formula  space group  case  expt.  functional  remark  result
monoclinic Co3RuSiGe  Pm  -  -  DFT-PBE  -  density 8.851 g/cm³; mean distance to the nearest neighbour 2.359 Å; lattice constant a 5.069 Å; lattice constant b 3.826 Å; lattice constant c 7.324 Å; β of the conventional cell 90.03 °
trigonal AlYO3  P3m1  -  AlYO3 (perovskite, Pnma): formation enthalpy -1813.4 kJ/mol, or -3.7589 eV/atom (298 K)  SevenNet-0 (machine-learned potential)  -  energy of formation -3.02 eV per atom
rock salt indium monotelluride  -  -  a = 6.177 Å (298 K); InTe (I4/mcm): density 6.29 g/cm³ (298 K)  DFT-PBE  -  lattice constant a 6.285 Å; density 6.484 g/cm³; mean distance to the nearest neighbour 3.143 Å
monoclinic SnSi2CO8  C2  -  -  DFT-PBEsol  doubtful  hole mass (harmonic mean over directions) 3.285 m_e
orthorhombic EuCaGe  Pnma  -  -  PBE+U  -  energy of formation -0.61 eV per atom
MnFe2Ni3  P2/m  -2.25% biaxial strain in the (001) plane, other dimensions held  -  DFT (LDA)  -  density of states within about 0.2 eV of the Fermi level 1.247 states/eV per atom; spin polarisation near the Fermi level 15.87 %; largest spin moment on one atom 2.147 μB
Si3H  P-3m1  -  -  rev-vdW-DF2  without LO-TO splitting  top optical phonon 2112 cm⁻¹
trigonal SrSi2 (strontium disilicide)  P-3m1  -  -  DFT-PBEsol  -  elastic constant C13 33.86 GPa; elastic constant C33 68.81 GPa; elastic constant C44 46.40 GPa; Poisson's ratio (Hill average) 0.253; longitudinal speed of sound in a polycrystal 5.513 km/s; transverse speed of sound in a polycrystal 3.171 km/s
Ba2TiZrO6  P4/mmm  -  -  SCAN  -  mean electron mass 0.66 electron masses
trigonal VSSe  P3m1  +1% biaxial strain parallel to (0001)  -  PBE+D3(BJ)  -  lattice constant a 3.244 Å; lattice constant c 23.74 Å; density 4.974 g/cm³; mean distance to the nearest neighbour 2.404 Å; shortest distance from S to its first shell of neighbours 2.338 Å; longest distance from S to its first shell of neighbours 2.369 Å
tetragonal In2GaAlP4  P-4m2  -  -  DFT-PBE  -  elastic constant C13 51.36 GPa; elastic constant C33 103.7 GPa; elastic constant C44 49.72 GPa; Poisson's ratio (Hill average) 0.264; Vickers hardness (empirical estimate) 5.838 GPa; longitudinal speed of sound in a polycrystal 5.500 km/s
hexagonal LaGa2  P6/mmm  -  volume 23.72 Å³/atom (293 K, diffraction)  MACE-MPA-0 (machine-learned potential)  -  volume 24.2 Å³ per atom
orthorhombic NbTaGe2  Pmm2  -  -  DFT-PBEsol  -  volume 16.6 Å³ per atom
PbGeSe2Te  -  ultrathin sheet, keeping the PbSnSe2Te lattice  -  DFT (LDA)  doubtful  work function 5.98 eV
hexagonal NbMo2CN2  P-6m2  -  -  PET-OMat-S (machine-learned potential)  -  elastic constant C44 198.8 GPa
monoclinic In3SbSe3Te3  Cm  -  -  DFT-PBEsol  -  volume 28.4 Å³ per atom